Computed values

## OsO4 (I-42m)
r²SCAN+D3(BJ) results
cell volume per atom: 15.5 Å³/atom
measured: OsO4 (C2): volume 16.43 Å³/atom (diffraction)